* Cs₂AgBiCl₆ double perovskite (No. 225), (001) biaxial strain, ε = -1.5%: GGA-PBEsol calculated Eg 1.48 eV; vs experiment: unstrained Cs2AgBiCl6 (elpasolite (double perovskite), Fm-3m): band gap = 2.77 eV (powder, indirect)
* UCo₂In (No. 225): r²SCAN (remark: doubtful) V/N 16.7 A^3/atom
* NaCd₂InS₄ (No. 38): B1WC calculated Eg 1.15 eV
* Ca₂SbI (No. 156): GGA-PBEsol elastic stiffness c33 51.29 GPa, elastic stiffness c44 0.51 GPa, Poisson's ratio νH in the Hill approximation 0.416
* 1T-HfS₂: r2SCAN+D3(BJ) VRH shear modulus G 27.61 GPa, Young's modulus (Voigt–Reuss–Hill average) 67.17 GPa, elastic stiffness c11 155.4 GPa, elastic stiffness c12 29.30 GPa, elastic stiffness c13 8.12 GPa
* stannite Cu₂ZnGeS₄ (No. 121): r²SCAN V/N 18.5 A^3/atom
* β-SrSi₂: r2SCAN-L density of electronic states g(E) within roughly 0.2 eV on either side of the Fermi level 0.301 states/eV per atom
* K2TlAs (Amm2): GGA-PBEsol lowest optical phonon frequency at Γ (imaginary shown as negative) 46.20 cm^-1
* SrAl₆Zn₄ (No. 187): MACE-MPA-0 (machine-learned potential) formation enthalpy -0.10 eV per atom
* WS3 (Pm-3m): r²SCAN V/N 25.4 A^3/atom
* Mn3Co4Pt (P-4m2), +4.5% shear strain between [100] and [001]: GGA-PBEsol (remark: doubtful: a reported test of magnetic order or of stability may not show what is said of it) total magnetic moment per atom 0.25 Bohr magnetons per atom
* Mg₄Zn₃CdSe₈ (No. 5), uniaxial [001] strain of +1.5%: HSE06 electron band mass 0.17 m_0
* Li2MgSiS4 (I-4), -1% biaxial strain in the (001) plane: HSE06 a 5.529 Å, cell parameter along the c axis 10.50 Å, volumetric mass density 2.013 g/cm3, mean nearest-neighbour (NN) spacing 2.245 Å, minimum first-shell distance around Si 2.127 Å, maximum first-shell Si–neighbour separation r_max 2.127 Å
* La₃Ni₂S₆ (No. 139), (001) biaxial strain, ε = -2.4%: HSE06 strain energy per atom 15.99 meV per atom, average in-plane stress (tensile positive) -5.012 GPa
* Pd₂CuGe (No. 225): RPA@r2SCAN formation enthalpy -0.37 eV per atom
* HgCu5 (P-62m): HISS V/N 13.5 A^3/atom
* Mg2Cd4Se2S3Te (Cm), +3.6% shear strain between [100] and [010]: GLLB-SC calculated Eg 1.91 eV
* InSb2Se4 (Cm), R3m order: rev-vdW-DF2 V/N 26.6 A^3/atom
* Sc₄TiTe₃ (No. 221): GGA-PBEsol (remark: without LO-TO splitting) highest-frequency Γ mode without LO–TO splitting 235 cm^-1
* Hf₃Mn₂Pd (No. 123), (110) biaxial strain, ε = +1%: GGA-PBEsol density of electronic states g(E) within roughly 0.2 eV on either side of the Fermi level 0.595 states/eV per atom, strain energy per atom 2.480 meV per atom, average in-plane stress (tensile positive) 2.475 GPa
* TiZr₂Ru₄Ge₂Si₂ (No. 71): GGA-PBEsol formation enthalpy -0.70 eV per atom
* LuOH (No. 166): MACE-MPA-0 (machine-learned potential) formation enthalpy -2.45 eV per atom
* Mn2NiMoO6 (R3): optB88-vdW (remark: doubtful) V/N 10.3 A^3/atom
* BeHgCuTe3 (Imm2): HSE06 calculated Eg 0.00 eV
* Co₃PtCu₃ (No. 44): v2-sregTM density of electronic states g(E) within roughly 0.2 eV on either side of the Fermi level 0.784 states/eV per atom, spin polarization ratio near the Fermi energy -58.22 %, largest on-site spin moment 1.781 μB
* GdAgSe₂ (No. 109), P = 1.5 GPa: r²SCAN V/N 24.2 A^3/atom
* TiNiGeSi (Pmn21): optPBE-vdW formation enthalpy -0.34 eV per atom
* Co₂PtNi₂Al₅ (No. 38): GGA-PBEsol formation enthalpy -0.69 eV per atom
* AgLuTe2 (R-3m): GGA-PBEsol electron band mass 0.24 m_0
* Rh₂ZnAuBi₈ (No. 139): PET-OMat-S (machine-learned potential) V/N 27.4 A^3/atom
* C₆H₂₂N₂O₆P₂ (No. 14): HSE06+D3(BJ) (remark: doubtful) hole conductivity effective mass (directional harmonic mean) 5.084 m_0
* MoO₃-II (No. 11), uniaxial strain ∥ [100]: +3%, transverse dimensions constant: HSE06 calculated smallest direct gap 4.540 eV; vs experiment: MoO3 (orthorhombic alpha-MoO3, Pnma): smallest direct gap = 3.2 eV (nanostructure, diffuse reflectance spectroscopy)